DFT results

CrMo3Ru2 (R-3m) by r²SCAN → lattice constant a 5.045 Å, c lattice constant 11.93 Å, crystal density 10.27 g/cm³, mean NN distance 2.599 Å, minimum first-shell distance around Cr 2.465 Å, longest Cr–X distance (X = first-shell neighbor) 2.465 Å
Ni2Al (Cmc21) by r2SCAN+rVV10 → D(E) averaged from about 0.2 eV below to about 0.2 eV above E_F 0.716 states/eV per atom
orthorhombic LuAlTa₂O₈ (Cmmm, No. 65), in the unit cell of ScAlTa₂O₈ by HSE → calculated electronic band gap 4.05 eV
ZrGeO4 (Cmmm), +1.5% biaxial strain in the (001) plane, other dimensions held by r2SCANh → calculated direct band gap 2.786 eV
orthorhombic InGa₃Sb₃As (Pmm2, No. 25) by SevenNet-0 (machine-learned potential) → E_f -0.16 eV atom⁻¹
rhombohedral SrFeF₆ (R-3, No. 148) by PBEsol+SOC → largest atomic spin magnetic moment 1.737 μB, magnitude of the largest atomic orbital magnetic moment 0.208 μB
monoclinic Ga₃AlP₂As₂ (Cm, No. 8) by AM05 → calculated electronic band gap 1.14 eV
CuCoZnGa (F-43m) by PBEsol+DMFT → maximum PM-phase persistent d-shell moment 0.385 μB, maximum equal-time d-shell moment 1.386 μB, QP mass enhancement 1.585
MgMnPt4Au2N2 (I4/mmm) by PBEsol+DMFT (remark: not the ground state) → maximum PM-phase persistent d-shell moment 3.669 μB, maximum equal-time d-shell moment 3.811 μB
MgScNi4 (F-43m) by DFT-LDA → D(E) averaged from about 0.2 eV below to about 0.2 eV above E_F 0.780 states/eV per atom
TaAl2 (P6/mmm), on the lattice of ZrAl2 by GGA-PBEsol → D(E) averaged from about 0.2 eV below to about 0.2 eV above E_F 1.020 states/eV per atom, ⟨v_F⟩ 3.604 10⁵ m/s
chalcopyrite ZnGeSb₂, under biaxial strain of +1.5% in the (001) plane by GGA-PBEsol → volume 28.5 Å³/atom
Sr3Ti2PbO9 (P-3m1) by AK13 → mean electronic dielectric constant ε_∞ 5.182, mean long-wavelength refractive index 2.276, n_e − n_o -0.011
monoclinic LiGaSTe (Cc, No. 9) by HSE → volume 24.6 Å³/atom
KICl2 (C2/c) by rMS-RPBEl → volume 46.9 Å³/atom [observed: KICl2 (P21/c): volume 33.47 Å³/atom (diffraction)]
Al3As2Sb (I-4m2) by PBEsol+D3(BJ) → directionally averaged hole effective mass (harmonic mean) 0.207 m0
orthorhombic Rb₅H₄Cl (Immm, No. 71) by HSE (remark: doubtful) → directionally averaged hole effective mass (harmonic mean) 1.645 m0
trigonal Sb₄Se₄BrCl₃ (P3m1, No. 156), -3.6% [1-100] uniaxial strain by MACE-MPA-0+D3(BJ) (machine-learned potential) → E_strain 3.148 meV per atom, axial stress under uniaxial loading (tensile positive) -0.821 GPa
orthorhombic IrPt₃ (Pmmm, No. 47) by r2SCAN+rVV10 → D(E) averaged from about 0.2 eV below to about 0.2 eV above E_F 1.494 states/eV per atom, ⟨v_F⟩ 3.169 10⁵ m/s
rhombohedral Pb₄SnSTe₄ (R-3m, No. 166) by r²SCAN (remark: doubtful) → electron effective mass m* 0.15 m0
hexagonal KVCl₃ (P6₃/mmc, No. 194) by WC (remark: not the ground state) → largest atomic spin magnetic moment 2.415 μB
hexagonal CrAl₅ (P6₃22, No. 182) by GGA-PBEsol → C33 264.8 GPa, C44 99.29 GPa, Voigt-Reuss-Hill Poisson ratio ν_VRH 0.194, speed of sound (longitudinal, polycrystalline) 8.166 km/s, shear sound speed (polycrystalline) 5.030 km/s, Debye temperature (elastic) 678.7 K
rhombohedral CaLuTeSe (R3m, No. 160) by r2SCAN-L → calculated electronic band gap 0.00 eV
orthorhombic Cs₂H₂FCl₃ (Fmm2, No. 42), +2.4% [100] uniaxial strain by HSE06+BSE → exciton binding energy (lowest direct state) 1.022 eV, lowest bright exciton energy 5.038 eV, n(589 nm) with excitonic effects 1.681
orthorhombic Na₄InI₅ (Immm, No. 71) by HSE → volume 36.4 Å³/atom
trigonal Ba₃SrTa₂O₉ (P-3m1, No. 164) by DFT-LDA → calculated direct band gap 3.419 eV
trigonal HfW₃C₂As₂ (P3m1, No. 156) by GGA-PBEsol → D(E) averaged from about 0.2 eV below to about 0.2 eV above E_F 0.451 states/eV per atom, polycrystalline shear modulus in the Voigt-Reuss-Hill approximation 72.04 GPa, isotropic Young's modulus in the Voigt–Reuss–Hill (VRH) scheme 195.7 GPa, C11 284.5 GPa, C12 181.9 GPa, C13 204.4 GPa
HgZn3S2Se2 (P3m1) by PET-OMAD-S (machine-learned potential) → E_f -0.58 eV atom⁻¹
orthorhombic Ba₂Mn₄PbGe₃ (Amm2, No. 38) by DFT-LDA → D(E) averaged from about 0.2 eV below to about 0.2 eV above E_F 0.520 states/eV per atom, spin polarization near the Fermi level -20.80 %, largest atomic spin magnetic moment 2.047 μB
tetragonal LiFeBr₄ (I-4, No. 82), in the unit cell of LiFeCl₄ by HSE (remark: doubtful: it relaxed to a cell whose proportions differ from the given one's by over 8%; without LO-TO splitting) → highest phonon wavenumber at q = 0 (without LO–TO splitting) 323 cm-1
tetragonal Hg₃SnSeTe₃ (P4/mmm, No. 123), in the unit cell of Pb₃SnSeTe₃ by GGA-PBEsol (remark: without LO-TO splitting) → highest phonon wavenumber at q = 0 (without LO–TO splitting) 108 cm-1
hexagonal Mg₃HgO₄ (P-6m2, No. 187) by GGA-PBEsol (remark: doubtful: the gap is so narrow that the bands may be crossed or inverted) → calculated direct band gap 0.059 eV